Calculated properties

r2SCAN predicts that the SrLaAuSTe₂(010) surface (space group Cmcm) (21.6 Å film) has a theoretical E_g^dir of 1.042 eV.
r2SCAN+rVV10 gives the CaLaCuTe₃(110) surface (space group P2₁/m) (7.7 Å film) a theoretical E_g^dir of 1.497 eV.
HISS gives an ultrathin sheet of Sr₂CaI₆ (space group C2/m) (1 layer) a theoretical E_g^dir of 5.704 eV.
HSE06 predicts that the delafossite ScCuO₂(11-20) surface (space group R-3m) (8.0 Å film) has a theoretical E_g^dir of 3.540 eV. Experiment gives bulk ScCuO2 (3-layer polytype, R-3m) an optical gap of 3.88 eV (powder, UV-vis absorption spectra).
r2SCAN predicts that the Mg₂Cd₃Se₂Te₃(010) surface (space group Imm2) (6.7 Å film) has a theoretical E_g^dir of 1.896 eV.
HISS predicts that an ultrathin sheet of ScBi₂SbSe₆ (space group Cm) (2 layers) has a theoretical E_g^dir of 1.566 eV.
r2SCAN gives the SrSnS₂(110) surface (space group P2₁/m) (8.8 Å film) a theoretical E_g^dir of 1.165 eV.
PBEsol gives the LiAlSe₂(110) surface (space group I-42d) (6.2 Å film) a theoretical E_g^dir of 2.336 eV. As measured, bulk LiAlSe2 (Pna21) has a band gap of 3.6 eV (powder, optical band gap).